Simulation summary

cubic CsK2Sb in Fm-3m, #225 | DFT-HSE06 | calculated bandgap 1.8 eV [lab value: band gap = 1.0 eV]
tetragonal Na2ZnTiS4 in I-4, #82 | DD-r²SCANH with spin-orbit coupling | calculated bandgap 3.6 eV
Rb2PbO3 in C2/m | DFT-HSE06 | calculated bandgap 2.1 eV
tetragonal BeB2O4 in I-42d, #122 | DFT-HSE06 | calculated bandgap 9.6 eV
orthorhombic MgSiAs2 in C222, #21 | DFT-HSE06 | calculated bandgap 1.6 eV [lab value: MgSiAs2 (I-42d): band gap = 1.83 eV]
rhombohedral DyBO3 in R-3c, #167 | DFT-HSE06 (remark: 4f levels left out) | calculated bandgap 6.9 eV
La2Rh5PdB4 in Pmmm | DFT-r2SCAN | calculated bandgap 0.0 eV
orthorhombic MgAl2As2Se in Pmn21, #31 | DFT-HSE06 | calculated bandgap 2.2 eV
monoclinic LiGeTaO5 in P21/c, #14 | DFT-HSE06 | calculated bandgap 5.7 eV
cubic CoN in F-43m, #216 | r²SCAN+rVV10 | calculated bandgap 0.0 eV
HfTiO2S2 in P21 | G0W0 with spin-orbit coupling | calculated bandgap 2.7 eV
monoclinic SnBNSe in P21, #4 | DFT-HSE06 | calculated bandgap 1.9 eV
β-Sr2SiO4 in P21/c, #14 | DFT-HSE06 | calculated bandgap 6.3 eV
hexagonal Zr2TiO3 in P-62m, #189 | DFT-r2SCAN | calculated bandgap 0.0 eV
rhombohedral BaZrCl6 in R-3, #148 | DD-r²SCANH with spin-orbit coupling | calculated bandgap 6.5 eV
monoclinic LaO(O2) in C2/m, #12 | r²SCAN+rVV10 | calculated bandgap 0.3 eV
orthorhombic Mg5Pd5Sb in Pmm2, #25 | r²SCAN+rVV10 | calculated bandgap 0.0 eV
orthorhombic AgBS2 in Ima2, #46 | DFT-HSE06 | calculated bandgap 2.0 eV
monoclinic NaLi2Ba4AgB4S12 in Pc, #7 | DFT-HSE06 | calculated bandgap 3.5 eV
PbBi8Sb4As3 in R3m | r²SCAN+rVV10 | calculated bandgap 0.0 eV
Cu3Ni2VO6 in C2/m | DFT-r2SCAN | calculated bandgap 0.0 eV
rhombohedral Rb2HTeI in R3m, #160 | DFT-HSE06 | calculated bandgap 3.6 eV
monoclinic Rh6Sn5Bi in P21/m, #11 | DFT-r2SCAN | calculated bandgap 0.0 eV
monoclinic PtVB5P6O26 in P2, #3 | DFT-HSE06 | calculated bandgap 2.2 eV